First-principles data

## CsAlMo2O8 (P-3m1)
DFT (PBE) results
atomic volume: 19.2 Å^3/atom
experiment: volume 17.87 Å³/atom (diffraction)

## SiO(SO$_4$) (C2/c, monoclinic)
DFT (PBE) results
atomic volume: 10.5 Å^3/atom